DFT results

compound	space group	lab value	functional	magnetic moment [μB per atom]
Co₂Ag₂Cu₃	#107	-	r2SCAN+rVV10	0.52
L21 TaCo₂Al	-	saturation moment per atom = 0.375 μB	OFR2	0.50